HfGeSi2O8 [Cmm2] by GW (G0W0@r2SCAN) → theoretical largest spacing between adjacent energy levels near the Fermi level 5.269 eV, theoretical highest occupied to lowest unoccupied eigenvalue gap 5.269 eV
LiAgPb2Cl6 [No. 146] by r2SCAN0 → theoretical largest spacing between adjacent energy levels near the Fermi level 5.711 eV, theoretical highest occupied to lowest unoccupied eigenvalue gap 5.711 eV
AuInTe2 [No. 60], V_Te^{0} center, 32 atoms per supercell by r2SCAN+D3(BJ)-ATM → theoretical largest spacing between adjacent energy levels near the Fermi level 0.512 eV, theoretical highest occupied to lowest unoccupied eigenvalue gap 0.512 eV
H4CoO2Br2 [C2/m], neutral H vacancy, 27-atom cell by HSE06 (remark: doubtful) → theoretical largest spacing between adjacent energy levels near the Fermi level 2.082 eV
CsKSe5 [No. 8], V_Cs^{0} center, 28 atoms per supercell by PBEsol → theoretical largest spacing between adjacent energy levels near the Fermi level 0.821 eV, theoretical highest occupied to lowest unoccupied eigenvalue gap 0.000 eV
In3GaAl2Sb6 [P2], Hg substituting for In (site 1 of 2), 1 in 6 by r2SCAN → theoretical largest spacing between adjacent energy levels near the Fermi level 0.441 eV, theoretical highest occupied to lowest unoccupied eigenvalue gap 0.000 eV
Mg2LaTaN4 [No. 31], As_N center (site 1 of 3), 1 out of 16 by HSE06 → theoretical largest spacing between adjacent energy levels near the Fermi level 3.172 eV, theoretical highest occupied to lowest unoccupied eigenvalue gap 3.172 eV
ZrTeS4, Te_Zr^{0} center in a sheet, 36 atoms per supercell by TM → theoretical largest spacing between adjacent energy levels near the Fermi level 1.367 eV, theoretical highest occupied to lowest unoccupied eigenvalue gap 1.367 eV
MgO [Ibam], S substituting for O (site 1 of 3), 1 in 24 by HSE06 → theoretical largest spacing between adjacent energy levels near the Fermi level 4.339 eV, theoretical highest occupied to lowest unoccupied eigenvalue gap 4.339 eV [measured: undoped MgO (phase not stated): band gap = 7.8 eV (bulk value, approximate)]
InAl3P4 [P-4m2], neutral In-on-Al antisite (site 1 of 4), 32-atom cell by DD-RSH-CAM → theoretical largest spacing between adjacent energy levels near the Fermi level 2.161 eV, theoretical highest occupied to lowest unoccupied eigenvalue gap 2.161 eV
Sc4InAlN6 [Pmm2], Sb substituting for N (site 1 of 6), 1 in 24 by PBEsol → theoretical largest spacing between adjacent energy levels near the Fermi level 0.524 eV, theoretical highest occupied to lowest unoccupied eigenvalue gap 0.524 eV
Y3Sc5N8 [No. 10], Sc_Y^{0} center (site 3 of 3), 32 atoms per supercell by HSEsol → theoretical largest spacing between adjacent energy levels near the Fermi level 0.855 eV, theoretical highest occupied to lowest unoccupied eigenvalue gap 0.855 eV
BaLaNO [No. 29], V_La^{0} center, 32 atoms per supercell by HSE06+SOC → theoretical largest spacing between adjacent energy levels near the Fermi level 1.265 eV, theoretical highest occupied to lowest unoccupied eigenvalue gap 1.265 eV, net spin magnetization integrated over the cell 2.986 Bohr magnetons, maximum atom-resolved spin moment 0.546 Bohr magnetons, largest single-atom μ_orb (magnitude) 0.029 Bohr magnetons
MgCd2STe2 [No. 156], In_Cd center (next to 3 S and 1 Te), 1 out of 8 by LDA (remark: doubtful) → theoretical largest spacing between adjacent energy levels near the Fermi level 0.294 eV
MgV4S8 [No. 216], Te_S center (4-fold site), 1 out of 32 by HSE06 → theoretical largest spacing between adjacent energy levels near the Fermi level 0.902 eV, theoretical highest occupied to lowest unoccupied eigenvalue gap 0.902 eV, net spin magnetization integrated over the cell 24 Bohr magnetons, maximum atom-resolved spin moment 1.771 Bohr magnetons
Mg3Sn5O8 [No. 99], Ga_Sn center (site 1 of 4), 1 out of 10 by PBEsol0 → theoretical largest spacing between adjacent energy levels near the Fermi level 1.598 eV, theoretical highest occupied to lowest unoccupied eigenvalue gap 1.598 eV, net spin magnetization integrated over the cell 1 Bohr magnetons, maximum atom-resolved spin moment 0.126 Bohr magnetons
Sc3InN4 [No. 139], C_N center (next to 2 In and 4 Sc), doped with 12.5% carbon by HSE06 → theoretical largest spacing between adjacent energy levels near the Fermi level 0.810 eV, theoretical highest occupied to lowest unoccupied eigenvalue gap 0.000 eV
TaNbO4 [No. 80], V_O^{0} center (site 2 of 4), 24 atoms per supercell by r2SCAN+rVV10 → theoretical largest spacing between adjacent energy levels near the Fermi level 0.393 eV, theoretical highest occupied to lowest unoccupied eigenvalue gap 0.393 eV
S4O15I2 [No. 1] by PBE0-1/3 → theoretical largest spacing between adjacent energy levels near the Fermi level 5.285 eV, theoretical highest occupied to lowest unoccupied eigenvalue gap 5.285 eV
N2H3I3 [No. 11], V_I^{0} center (site 2 of 3), 32 atoms per supercell by rVV10 (remark: doubtful: the cell isn't fully relaxed) → theoretical largest spacing between adjacent energy levels near the Fermi level 0.204 eV, theoretical highest occupied to lowest unoccupied eigenvalue gap 0.131 eV
La2NiZnO6 [No. 12], H_i^{0} center, 40 atoms per supercell by HSE06 (remark: doubtful) → theoretical largest spacing between adjacent energy levels near the Fermi level 1.422 eV
MgCdSSe [No. 6], Br_S center (next to 3 Cd and 1 Mg), 1 out of 8 by HSE06 → theoretical largest spacing between adjacent energy levels near the Fermi level 2.314 eV, theoretical highest occupied to lowest unoccupied eigenvalue gap 0.000 eV
Ba2UMnO6 [No. 225], Ta_U center, 1 out of 4 by HSE06 (remark: doubtful) → theoretical largest spacing between adjacent energy levels near the Fermi level 1.418 eV
monoclinic Ba2BiTaO6 by B3LYP → theoretical largest spacing between adjacent energy levels near the Fermi level 3.986 eV, theoretical highest occupied to lowest unoccupied eigenvalue gap 3.986 eV [measured: Ba2BiTaO6 (R-3): band gap = 3.2 eV (film, 40 nm, optical absorption)]